First-principles data

Ba$_{2}$ZrTiO$_{6}$ (Amm2, No. 38), +3% biaxial strain parallel to (001) / PBEsol / length of lattice vector a 8.330 Å / b 6.026 Å / cell length c 5.778 Å / volumetric mass density 5.837 g/cm^3 / average nearest-neighbour interatomic distance 2.136 Å / minimum distance from O to its nearest neighbors 1.843 Å
rock-salt LiCl (Fm-3m) / PBEsol / static k value 11.5 [measured: static permittivity = 12 (table mostly at 300 K)]
LuNbO$_{4}$ (P2/c, No. 13) / PBEsol / volumetric mass density 7.870 g/cm^3 / average nearest-neighbour interatomic distance 1.960 Å / length of lattice vector a 5.044 Å / b 5.337 Å / cell length c 5.229 Å / conventional unit cell angle β 95.77 degrees
In$_{2}$AlAs$_{3}$ (P$\bar{3}$m1, No. 164) / PBE (remark: doubtful: it includes the strain energy of another functional's geometry) / ΔE$_{f}$ -0.08 eV per atom
InAlN$_{2}$ (Cm, No. 8) / PBE / hole effective mass m$_{h}$* harmonically averaged over directions 0.501 m₀
Fe$_{2}$CoPd (P4/mmm, No. 123) / r²SCAN / calculated VBM–CBM gap 0.00 eV
beta-Si$_{3}$N$_{4}$, starting from the P63/m structure / PBEsol (remark: without LO-TO splitting) / maximum zone-center phonon frequency (no LO-TO splitting) 1040 1/cm [measured: highest zone-centre phonon = 1047 cm⁻¹ (Raman)]
SiO$_{2}$ (C222$_{1}$, No. 20), -3% biaxial strain parallel to (100) / non-SCC DFTB (tight binding) / strain-induced change in total energy 7.586 meV atom⁻¹ / average in-plane stress (tensile positive) -3.070 GPa